Computed values

Task: estimate the DFT (PBE) result for Co3 Pd3 Zr2 [No. 194].
Answer: formation energy -0.41 eV per atom

Q: What does PET-MAD-S 1.6 (machine-learned potential) give for Al2 As1 P1 [No. 46]?
A: The formation energy is -0.67 eV per atom.

Task: estimate the SCAN result for N1 Zr1 [No. 194] (initial structure: P3̄m1) (remark: doubtful: it includes the strain energy of another functional's geometry).
Answer: formation energy -1.96 eV per atom
When N1 Zr1 (Fm-3m) is measured, the formation enthalpy is -87 kcal/mol (298 K).

Task: estimate the PBE+D3(BJ) result for Se2 Zn1 [No. 194].
Answer: formation energy -0.04 eV per atom

Q: What does DFT (PBEsol) give for Ba2 Nb1 O6 Y1 [No. 123] (remark: doubtful: it includes the strain energy of another functional's geometry)?
A: The formation energy is -3.05 eV per atom.

Q: What does SevenNet-0 (machine-learned potential) give for Co3 Pd1 [No. 187]?
A: The formation energy is 0.06 eV per atom.

Q: What does PBE+SOC give for Si1 Sn1 [No. 225] (remark: doubtful: it includes the strain energy of another functional's geometry)?
A: The formation energy is 0.36 eV per atom.

Task: estimate the DFT (PBE) result for Ca1 O6 Sn2 Sr1 [No. 121].
Answer: formation energy -2.17 eV per atom

Q: What does r2SCAN meta-GGA give for O6 Pb3 Se1 [No. 63] (remark: doubtful: it includes the strain energy of another functional's geometry)?
A: The formation energy is -1.16 eV per atom.

Q: What does MACE-MPA-0 (machine-learned potential) give for As1 Au1 Bi1 Cl1 [No. 160] (remark: doubtful: it relaxed to a cell whose proportions differ from the given one's by over 8%)?
A: The formation energy is -0.20 eV per atom.

Q: What does DFT (PBEsol) give for Au1 F4 Na1 [No. 140] (remark: doubtful: it includes the strain energy of another functional's geometry)?
A: The formation energy is -1.68 eV per atom.

Q: What does MACE-MPA-0 (machine-learned potential) give for C2 Si1 Zr1 [No. 186]?
A: The formation energy is 0.05 eV per atom.

Task: estimate the r2SCAN meta-GGA result for Al1 N2 Sc1 [No. 166] (remark: doubtful: it includes the strain energy of another functional's geometry).
Answer: formation energy -1.76 eV per atom

Q: What does DFT (PBE) give for Se8 Ta3 W1 [No. 44] (remark: doubtful: it includes the strain energy of another functional's geometry)?
A: The formation energy is -0.74 eV per atom.

Q: What does DFT (PBEsol) give for β-Ti₃Au [No. 223]?
A: The formation energy is -0.41 eV per atom.

Q: What does PBE+D3(BJ) give for S3 Se1 Sn1 V1 [No. 156]?
A: The formation energy is -0.47 eV per atom.

Task: estimate the DFT (PBEsol) result for H3 Mg1 Ti1 [No. 63].
Answer: formation energy -0.25 eV per atom

Task: estimate the rev-vdW-DF2 result for Ge2NbAsTe5 [P3m1].
Answer: formation energy -0.08 eV per atom

Task: estimate the PBE+U result for Cu2 Mn1 O4 [No. 74].
Answer: formation energy -1.21 eV per atom

Task: estimate the SevenNet-l3i5 (machine-learned potential) result for cubic CaTiO₃ [No. 221] (Pm-3m starting model).
Answer: formation energy -3.08 eV per atom
Measurements on CaTiO3 (Pnma) find a formation enthalpy of -1660.6 kJ/mol (298 K).

Task: estimate the rev-vdW-DF2 result for InGa3Se4 [P3m1].
Answer: formation energy -0.53 eV per atom

Task: estimate the rev-vdW-DF2 result for MoSSe [P3m1].
Answer: formation energy -0.62 eV per atom

Task: estimate the PET-OMat-S (machine-learned potential) result for N1 Nb1 Ta1 [No. 156].
Answer: formation energy -0.82 eV per atom

Q: What does PBE+D3(BJ) give for S2 Se6 Sn3 Ti1 [No. 164]?
A: The formation energy is -0.57 eV per atom.

Task: estimate the DFT-LDA result for TlNaI2 [P4/mmm].
Answer: formation energy -1.24 eV per atom

Task: estimate the MACE-MPA-0 (machine-learned potential) result for Al4 Ga3 P7 [No. 160] (R3m chemical order, 43% hetero-pairs).
Answer: formation energy -0.54 eV per atom

Task: estimate the DFT (PBEsol) result for Ge4 Ni3 Pd1 [No. 6] (remark: doubtful: it includes the strain energy of another functional's geometry).
Answer: formation energy -0.38 eV per atom

Task: estimate the DFT (PBEsol) result for H2 Mg2 O5 Si1 [No. 44].
Answer: formation energy -2.34 eV per atom

Q: What does DFT (PBEsol) give for Ca1 Yb1 [No. 59] (remark: doubtful)?
A: The formation energy is 0.01 eV per atom.

Task: estimate the DFT (PBEsol) result for C3 Si1 [No. 160].
Answer: formation energy 0.42 eV per atom

Q: What does DFT-LDA give for PtAs2 [P-3m1] (started as C2/m) (remark: doubtful: it includes the strain energy of another functional's geometry)?
A: The formation energy is -0.20 eV per atom.
In the lab, PtAs2 (Pa-3) shows a formation enthalpy of -175.7 kJ/mol (powder, 298 K, torsion effusion decomposition pressures).

Q: What does DFT (PBE) give for Al1 Cu1 O2 [No. 99]?
A: The formation energy is -1.26 eV per atom.